compound & space group & system & experiment & method & volume [Å³ per atom] \\
\hline
3C-SiC & F-43m & -2% uniaxial strain along [110] & unstrained SiC (F-43m): volume 10.35 Å³/atom (diffraction) & DFT (PBEsol) & 10.2 \\
alpha-Pt$_{2}$Si & - & - & volume 15.49 Å³/atom (diffraction) & PET-OMat-S (machine-learned potential) & 15.7 \\
ordered AlAs$_{0.5}$Sb$_{0.5}$ & P-4m2, #115 & ε$_{biax}$ = +1% in the (001) plane & - & DFT (PBE) & 27.4 \\
TaN & P-62m, #189 & external pressure of 3 GPa & TaN (P-62m) at ambient pressure: volume 11.34 Å³/atom (diffraction) & DFT-LDA & 10.9 \\
Pt & Fm-3m & -3% biaxial strain in the (001) plane & unstrained Pt (Fm-3m): volume 15.08 Å³/atom (diffraction) & DFT (PBEsol) & 14.7 \\
PdTe2 & P-3m1 & at 3 GPa & PdTe2 (P-3m1) at ambient pressure: volume 23.90 Å³/atom (113 K, diffraction) & DFT (PBE) & 23.9 \\
ScSe & P63/mmc & - & ScSe (Fm-3m): volume 20.09 Å³/atom (diffraction) & r2SCAN meta-GGA & 20.6 \\
ZrSiC$_{2}$ & P3m1, #156 & -1.2% uniaxial strain parallel to [11-20] & - & PET-OMat-S (machine-learned potential) & 13.5 \\
Hf$_{2}$CuAl & P4/mmm, #123 & - & - & DFT (PBE) & 17.8 \\
Nb & - & external pressure of 1.5 GPa & Nb (Im-3m) at ambient pressure: volume 18.07 Å³/atom (diffraction) & DFT (PBEsol) & 17.4 \\
Ca$_{3}$Pb & Pm-3m, #221 & - & - & DFT (PBEsol) & 31.2 \\
Ti$_{2}$O$_{3}$ & P-3m1, #164 & - & Ti2O3 (R-3c): volume 10.44 Å³/atom (diffraction) & DFT (PBE) & 11.8 \\
MgHgSe2 & P-4m2 & - & - & DFT (PBEsol) & 27.5 \\
wurtzite AlP & - & - & - & LAK & 20.8 \\
GaAlBAs$_{3}$ & P3m1, #156 & ε$_{biax}$ = +2% in the (11-20) plane & - & DFT (PBEsol) & 20.3 \\
Li$_{2}$CN$_{2}$ & I4/mmm, #139 & external pressure of 9 GPa & Li2CN2 (I4/mmm) at ambient pressure: volume 11.78 Å³/atom (diffraction) & PW91 & 10.3 \\
antiperovskite Sc3InN & Pm-3m & - & volume 17.60 Å³/atom (diffraction) & DFT (PBE) & 17.9 \\
Zn4TeSe3 & P-43m & - & - & PET-OMAD-S (machine-learned potential) & 23.7 \\
LaAuGe & P6$_{3}$mc, #186 & ε$_{biax}$ = -0.75% in the (0001) plane & unstrained LaAuGe (P63mc): volume 23.45 Å³/atom (diffraction) & r2SCAN meta-GGA & 23.8 \\
CdSe & P6$_{3}$/mmc, #194 & - & CdSe (P63mc): volume 28.05 Å³/atom (diffraction) & DFT (PBEsol) & 22.7 \\
Sc$_{3}$BSn & Pm-3m, #221 & - & volume 19.10 Å³/atom (diffraction) & optB88-vdW & 20.1 \\
pyrite FeS2 & Pa-3 & - & volume 13.25 Å³/atom (295 K, diffraction) & DFT (PBE) & 13.2 \\
nitratine (NaNO3) & R-3c & - & volume 12.28 Å³/atom (diffraction) & DFT (PBEsol) & 12.4 \\
InN & - & ε$_{biax}$ = +3% in the (0001) plane & unstrained InN (P63mc): volume 15.39 Å³/atom (diffraction) & PET-MAD-S 1.6+D3(BJ) (machine-learned potential) & 15.9 \\
ordered In$_{0.5}$Ga$_{0.5}$N & P3m1, #156 & ε$_{biax}$ = +2.4% in the (0001) plane & - & DFT (PBEsol) & 13.8 \\
cubic HgF$_{2}$ & - & -2.4% uniaxial strain parallel to [111] & unstrained HgF2 (Fm-3m): volume 14.17 Å³/atom (diffraction) & MACE-MPA-0 (machine-learned potential) & 15.2 \\
ZrInN$_{2}$ & P4/nmm, #129 & periodic 2/2 multilayer & - & DFT (PBEsol) & 12.2 \\
L10 AuCu & - & ε$_{biax}$ = +0.5% in the (001) plane & unstrained AuCu (P4/mmm): volume 14.39 Å³/atom (diffraction) & DFT (PBEsol) & 14.2 \\
Pb$_{2}$MgS$_{3}$ & P-3m1, #164 & - & - & DFT (PBEsol) & 22.9 \\
B$_{2}$NP & P-4m2, #115 & +1.5% uniaxial strain parallel to [001] & - & DFT (PBE) & 8.8 \\
CSi3 & P3m1 & - & - & GFN1-xTB (tight binding) & 16.3 \\
NbCu2Al & Fm-3m & - & - & DFT-LDA & 13.4 \\